{"compound": "2H-silicon carbide(112̄0) surface", "system": "4.6-Å-thick slab passivated with hydrogen", "measured": "bulk SiC (2H, P63mc): band gap 3.2 eV", "method": "PBE0@PBE", "theoretical band gap [eV]": 5.42}
{"compound": "rhombohedral MgZr(112̄0) surface", "space_group": "No. 166", "system": "slab thickness = 10.6 Å", "method": "r2SCAN+rVV10", "density of states within about 0.2 eV of the Fermi level [states/eV per atom]": 0.890}
{"compound": "monoclinic MnBiS₂Cl", "space_group": "No. 12", "method": "DFT-PBEsol", "lattice constant a [Å]": 12.25, "lattice constant b [Å]": 3.835, "lattice constant c [Å]": 9.183}
{"compound": "TiTaNbO6", "space_group": "C2/m", "system": "neutral Nb-on-Ta antisite (site 1 of 2), 36-atom cell, from the pure elements", "method": "PET-MAD-S 1.6 (machine-learned potential)", "formation energy [eV]": 0.52}
{"compound": "wurtzite InP", "space_group": "P63mc", "measured": "InP (P63mc): band gap 1.42 eV (nanostructure, 300 K, photoluminescence)", "method": "HSE06@PBE", "theoretical smallest direct gap [eV]": 1.395}
{"compound": "delta-Al₃Ni₂", "system": "neutral aluminum vacancy (V_Al) (11-fold site), 30-atom cell, Ni-rich growth conditions", "method": "PET-OMat-S (machine-learned potential)", "formation energy [eV]": 1.85}
{"compound": "hexagonal zinc(II) selenide(101̄0) surface", "system": "slab thickness = 6.9 Å", "measured": "ZnSe (F-43m): electron affinity 4.09 eV (300 K)", "method": "PBE+U", "electron affinity [eV]": 3.67}
{"compound": "Ga6As5Sb", "space_group": "R3", "system": "Si substituting for As (site 3 of 3), 20% Si", "method": "DFT-r2SCAN", "remark": "doubtful", "lattice constant c [Å]": 20.12}
{"compound": "monoclinic NaBiO₂(001) surface", "space_group": "No. 15", "system": "slab thickness = 7.2 Å", "method": "PET-OMAD-S+D3(BJ) (machine-learned potential)", "surface energy [J/m2]": 0.74}
{"compound": "H2P2ZrO6", "space_group": "P-3m1", "system": "sheet, 2 layers", "method": "DFT-HSE06", "theoretical smallest direct gap [eV]": 6.109}
{"compound": "orthorhombic ordered Zr₀.₅Ti₀.₅O₂(110) surface", "space_group": "No. 26", "system": "slab thickness = 10.7 Å", "measured": "bulk Zr0.5Ti0.5O2 (alloy, Pbcn): band gap 3.65 eV (diffuse reflectance at room temperature)", "method": "DFT-PBE", "theoretical band gap [eV]": 3.16}
{"compound": "rhombohedral RuCoNi₂Si₈", "space_group": "No. 166", "method": "PET-OMat-S (machine-learned potential)", "bulk modulus [GPa]": 151}
{"compound": "rock-salt cesium chloride(001) surface", "system": "slab thickness = 3.5 Å", "measured": "CsCl (Pm-3m): ionisation energy 7.71 eV (photoelectric threshold)", "method": "r2SCAN+D3(BJ)", "ionization potential [eV]": 5.94}
{"compound": "monoclinic BaSr₂CdGe₄Si", "space_group": "No. 8", "method": "DFT-r2SCAN", "theoretical band gap [eV]": 0.00}
{"compound": "eta-AuSn₄", "space_group": "No. 68", "method": "DFT-r2SCAN", "density of states within about 0.2 eV of the Fermi level [states/eV per atom]": 0.411}
{"compound": "orthorhombic MgAg₂(001) surface", "space_group": "No. 71", "system": "slab thickness = 13.3 Å", "method": "DFT-r2SCAN", "remark": "doubtful: it includes the strain energy of another functional's geometry", "surface energy [J/m2]": 1.14}
{"compound": "monoclinic TiSi₂O₆", "space_group": "No. 5", "system": "neutral silicon vacancy (V_Si), 36-atom supercell", "method": "DFT-PBE", "mean outward shift of the defect site's first shell of neighbours [Å]": 0.028, "largest shift of a host atom [Å]": 0.494}
{"compound": "tetragonal ordered Cd₀.₅Zn₀.₅Te", "space_group": "No. 115", "method": "DFT-PBE", "volume [Å³/atom]": 32.8}
{"compound": "3R-MoS2", "space_group": "R3m", "system": "sheet, 2 layers", "measured": "MoS2 (P63/mmc): electron affinity 4 eV", "method": "PBE+D3(BJ)", "remark": "doubtful", "electron affinity [eV]": 4.11}
{"compound": "cubic Ru₂FeSn", "space_group": "No. 225", "measured": "volume 14.91 Å³/atom (diffraction)", "method": "DFT-PBEsol", "volume [Å³/atom]": 14.5}
{"compound": "B2 CoFe(110) surface", "space_group": "No. 221", "system": "slab thickness = 16.1 Å", "method": "optB88-vdW", "density of states at the Fermi level [states/eV per atom]": 0.699, "spin polarisation near the Fermi level [%]": -58.96, "largest spin moment on one atom [μB]": 2.840}
{"compound": "Sr2CuO4", "space_group": "I4/mmm", "system": "(001) surface, 12.4 Å film", "method": "DFT-PBE", "remark": "doubtful", "density of states within about 0.2 eV of the Fermi level [states/eV per atom]": 0.471}
{"compound": "trigonal B₆N₃As₂P", "space_group": "No. 157", "method": "GFN1-xTB (tight binding)", "electron effective mass [m_e]": 0.56}
{"compound": "orthorhombic ordered Sn₀.₅Ge₀.₅O₂(010) surface", "space_group": "No. 65", "system": "slab thickness = 13.1 Å", "method": "PBE+D3(BJ)", "ionization potential [eV]": 7.42}